DFT results

MgNb₂O₄ in Pbcm, orthorhombic, (110) slab, Nb₂O-terminated, with 3 O beneath, from the bulk band edges by r²SCAN -> E_vac − E_CBM 2.50 eV
Na₂Si₂O₅ in P2₁/c, monoclinic, (10-2) slab, Na-terminated, with 2 O beneath, from the bulk band edges by r²SCAN -> E_vac − E_CBM 1.45 eV
Pb₂(SO₄)F₂ in C2/c, monoclinic, (20-1) slab, O₂F-terminated, with Pb beneath, from the bulk band edges by r²SCAN -> E_vac − E_CBM 2.34 eV
CsGaCl₄ in Pnma, orthorhombic, (001) slab, Cl-terminated, with Cl and CsCl₂ beneath, from the bulk band edges by HSE06 -> E_vac − E_CBM 2.65 eV
Ga₂GeSe in I-42d, tetragonal, (101) slab, terminated by a half-occupied layer of Ga, with Se beneath, from the bulk band edges by HSE06 -> E_vac − E_CBM 3.91 eV
MnSO₄ in Cmcm, orthorhombic, (110) slab, terminated by a half-occupied layer of Mn, with O beneath, from the bulk band edges by HSE06 -> E_vac − E_CBM 1.27 eV
Sr₆Sc₂Al₄O₁₅ in C2, monoclinic, (001) slab, terminated by a half-occupied layer of Sr, with O beneath, from the bulk band edges by r²SCAN -> E_vac − E_CBM -0.27 eV
monoclinic CsSnCl₃ in P2₁/c, monoclinic, (010) slab, terminated by a half-occupied layer of Cs, with SnCl beneath, from the bulk band edges by HSE06 -> E_vac − E_CBM 1.96 eV [experiment: CsSnCl3 (Pm-3m): electron affinity = 3.47 eV (film, IPES aligned with DFT DOS)]
Mg₃PdO₂(BO₃)₂ in C2/m, monoclinic, (11-1) slab, O-terminated, with 2 O beneath, from the bulk band edges by HSE06 -> E_vac − E_CBM 4.66 eV
Cu₂CdGeSe₃S in Cm, monoclinic, (010) slab, CuSe-terminated, with CuSe beneath, from the bulk band edges by HSE06 -> E_vac − E_CBM 5.13 eV
MoSeS in P-6m2, hexagonal, (0001) slab, S-terminated, with Mo beneath, from the bulk band edges by HSE06 -> E_vac − E_CBM 4.60 eV
LaY₁₅O₂₄ in C2, monoclinic, (001) slab, YO₃-terminated, with 2 Y beneath, from the bulk band edges by r²SCAN -> E_vac − E_CBM 0.71 eV